Calculated properties

At the r2SCAN+U level, Li$_{3}$Ni$_{5}$O$_{10}$ [C2/m] (remark: the magnetic order is undecided) shows a magnetization M of 0.06 Bohr magnetons per atom.

According to r²SCAN, Ba$_{4}$Cu$_{3}$ReO$_{12}$ [R$\bar{3}$m] has a magnetization M of 0.00 Bohr magnetons per atom.

At the BEEF-vdW level, Y2ZnGe [P21/m] shows a magnetization M of 0.00 Bohr magnetons per atom.

At the r2SCAN+U level, LiFeO$_{2}$ [Imma] shows a magnetization M of 0.00 Bohr magnetons per atom.

At the r²SCAN level, Be$_{3}$B$_{11}$C$_{2}$ [Cm] shows a magnetization M of 0.00 Bohr magnetons per atom.

According to r2SCAN+U+rVV10, Cs$_{3}$Co$_{2}$(ClO$_{4}$)Cl$_{6}$ [Amm2] has a magnetization M of 0.00 Bohr magnetons per atom.

According to HSE06+D3, Pb$_{2}$SbO$_{3}$Cl [R3] has a magnetization M of 0.00 Bohr magnetons per atom.

At the r²SCAN level, CsCr3O8 [P-3m1] shows a magnetization M of 0.00 Bohr magnetons per atom.

According to r²SCAN, Co$_{3}$Pt [Pmm2] has a magnetization M of 1.51 Bohr magnetons per atom.

At the GGA-PBE level, LaAsS [Pnma] shows a magnetization M of 0.00 Bohr magnetons per atom.

At the GGA-PBEsol level, KNbOF3 [P4mm] shows a magnetization M of 0.00 Bohr magnetons per atom.

According to GGA-PBE, SrRu$_{2}$B$_{2}$ [I4/mmm] has a magnetization M of 0.00 Bohr magnetons per atom.

According to r2SCAN+rVV10, CsSbTe$_{3}$ [P2$_{1}$/c] has a magnetization M of 0.00 Bohr magnetons per atom.

According to r²SCAN, CaCu$_{4}$Sn [F$\bar{4}$3m] has a magnetization M of 0.00 Bohr magnetons per atom.

According to r2SCAN+U, Ti2I3Cl3 [P-62m, #189] has a magnetization M of 0.00 Bohr magnetons per atom.

According to r²SCAN, Cs2BrCl [R-3m] has a magnetization M of 0.00 Bohr magnetons per atom.

According to GGA-PBEsol, BiNi$_{5}$Te$_{3}$ [Fm$\bar{3}$m] has a magnetization M of 0.00 Bohr magnetons per atom.

According to r2SCAN+rVV10, Li$_{5}$Tl$_{3}$Br$_{12}$ [P1] has a magnetization M of 0.00 Bohr magnetons per atom.

At the r²SCAN level, Ni$_{3}$Sn [P6$_{3}$/mmc] shows a magnetization M of 0.00 Bohr magnetons per atom.

At the r2SCAN+D4 level, (H$_{2}$O$_{2}$)(Cl$_{2}$)$_{2}$ [P2$_{1}$/c] shows a magnetization M of 0.00 Bohr magnetons per atom.

According to r2SCAN+rVV10, Cu2O3 [R-3c] has a magnetization M of 0.00 Bohr magnetons per atom.

At the GGA-PBE level, AgBrCl$_{4}$ [C2/c] shows a magnetization M of 0.00 Bohr magnetons per atom.

According to r2SCAN+U, RbFeF$_{4}$ [P4/mbm] has a magnetization M of 0.00 Bohr magnetons per atom.

At the r2SCAN+U+rVV10 level, Rb2MnTiCl6 [C2/m] (remark: the magnetic order is undecided) shows a magnetization M of 0.00 Bohr magnetons per atom.

At the r²SCAN level, KIr(PO$_{4}$)$_{2}$ [C2/m] shows a magnetization M of 0.00 Bohr magnetons per atom.

At the r²SCAN level, Ta4NiSi [P4/mcc] shows a magnetization M of 0.00 Bohr magnetons per atom.

According to r²SCAN, CoPd [I4$_{1}$/amd] has a magnetization M of 1.17 Bohr magnetons per atom. Experimentally, CoPd (alloy, Fm-3m) has a saturation moment per atom of 1.165 μB (magnetic induction).

According to GGA-PBE, Np$_{3}$Pd$_{2}$BiAs$_{2}$ [R$\bar{3}$m] has a magnetization M of 1.50 Bohr magnetons per atom.

At the r²SCAN level, SnW$_{3}$O$_{9}$ [Cmcm] shows a magnetization M of 0.00 Bohr magnetons per atom.

According to r²SCAN, ScCrP [P4/nmm] has a magnetization M of 0.00 Bohr magnetons per atom.

At the GGA-PBE level, thortveitite-type Mn$_{2}$P$_{2}$O$_{7}$ [C2/m] shows a magnetization M of 0.00 Bohr magnetons per atom.

According to r²SCAN, Nb$_{5}$AuBeGa [Fmmm] has a magnetization M of 0.00 Bohr magnetons per atom.